## Sr2HfSnO6 (P4/m, tetragonal), biaxially strained by +2% in the (001) plane
PBEsol results
computed minimum direct band gap: 3.642 eV

## MgZn2Te3 (P3m1, trigonal), biaxially strained by +1.6% in the (11-20) plane
r²SCAN results
computed minimum direct band gap: 1.673 eV

## ordered AlSe0.5S0.5 (P3m1, trigonal)
PBE+D3(BJ) results
computed minimum direct band gap: 2.387 eV

## Ag3CuCl2Br2 (R-3m, rhombohedral), at 4 gigapascals
r2SCAN+D3(BJ) results
computed minimum direct band gap: 0.601 eV

## ordered Cd0.75Hg0.25Te (Pm, monoclinic), +3% strain along [010], no Poisson relaxation
PBE results
remark: doubtful: the gap is so narrow that the bands may be crossed or inverted
computed minimum direct band gap: 0.135 eV
experiment: Cd0.75Hg0.25Te (alloy, F-43m): optical gap = 1.15 eV (film, electrodeposited as x = 0.72, annealed at 300 C with Hg loss, optical absorption)

## tetragonal HfO2, biaxially strained by -0.5% in the (001) plane
HSE06@PBE results
computed minimum direct band gap: 6.589 eV
experiment: unstrained HfO2 (monoclinic, P21/c): smallest direct gap = 5.61 eV (powder, 300 K, diffuse reflectance)

## TiGeO4 (Cmmm)
HSEsol results
computed minimum direct band gap: 2.838 eV

## Hg3Al2S6 (R3, rhombohedral)
PBE results
computed minimum direct band gap: 1.143 eV

## MgCdZnO3 (P3m1, trigonal)
GW (G0W0@PBE) results
computed minimum direct band gap: 1.196 eV

## ordered Ba0.5Ca0.5O (P-6m2, hexagonal)
GW (G0W0@PBE) results
computed minimum direct band gap: 4.363 eV

## ordered Mg0.25Zn0.75O (Amm2, orthorhombic), -3.6% strain applied along the [010] axis
WC results
computed minimum direct band gap: 1.071 eV
experiment: Mg0.25Zn0.75O (alloy, wurtzite, P63mc): band gap = 3.8 eV (film, 300 K, optical absorption)

## Au2BiAsO8 (C2, monoclinic), +3% strain applied along the [100] axis
GLLB-SC results
computed minimum direct band gap: 2.620 eV

## In3As2Sb (P3m1, trigonal)
B3LYP results
remark: doubtful: the run may have ended in a false, metastable or unconverged electronic or spin state
computed minimum direct band gap: 0.407 eV

## Sr2ScTaO6 (P4/mmm), +1.8% shear strain between [110] and [001]
r²SCAN results
computed minimum direct band gap: 1.890 eV

## GeSb2Se2Te2, ultrathin sheet, uniaxial ε = +0.75% along the shortest lattice translation
HSE06@PBE results
computed minimum direct band gap: 1.004 eV

## ordered In0.5Ga0.5Se (Pm, monoclinic)
HSE06@PBE results
computed minimum direct band gap: 1.091 eV

## Si2GeO6 (C222, orthorhombic), biaxially strained by -1% in the (100) plane
PBE+D3(BJ) results
computed minimum direct band gap: 4.783 eV

## Cd2InGa3O8 (R-3m), +2.4% biaxial strain in the (0001) plane, other dimensions held
HSE06@PBE results
computed minimum direct band gap: 2.749 eV

## Cs2S3 (Cmc21, orthorhombic)
r2SCAN+D3(BJ) results
computed minimum direct band gap: 1.725 eV

## KLaSn2O6 (P4/mmm), +2.4% biaxial strain in the (001) plane
LAK results
computed minimum direct band gap: 2.944 eV

## ordered Sc0.5Al0.5N (P3m1, trigonal), at 10 gigapascals
PBE0 results
computed minimum direct band gap: 4.025 eV

## Mg2SO (P4/mmm), +1% biaxial strain in the (001) plane
HSE06@PBE results
computed minimum direct band gap: 4.554 eV

## AlAsO4 (P3121)
PBE0@PBE results
computed minimum direct band gap: 6.846 eV

## La2PbHfO6 (R-3), -1.5% biaxial strain in the (0001) plane
PBEsol results
computed minimum direct band gap: 2.807 eV

## CsRbSnBrI5 (Imm2, orthorhombic)
LAK results
computed minimum direct band gap: 0.684 eV

## CuBiCl4, ultrathin sheet
HSE06 results
computed minimum direct band gap: 2.318 eV

## CaCdAsI (Pmm2), on the lattice of CaZnAsI
MS2 results
computed minimum direct band gap: 1.229 eV

## LiInHf2O6 (R3, rhombohedral)
PBE0@PBE results
computed minimum direct band gap: 6.656 eV

## Ta2O5 (Cmmm), -1.6% uniaxial strain along [001]
LDA results
computed minimum direct band gap: 2.503 eV
experiment: unstrained Ta2O5 (Amm2): band gap = 4.0 eV (powder, diffuse reflectance)

## alpha-GaAsO4 (P3121, trigonal), biaxially strained by -3% in the (11-20) plane
PBE0@PBE results
computed minimum direct band gap: 5.737 eV

## Mo4S3O5, ultrathin sheet
PBE0@PBE results
computed minimum direct band gap: 3.204 eV

## GaSc5N6 (P-3m1, trigonal)
r²SCAN results
computed minimum direct band gap: 1.567 eV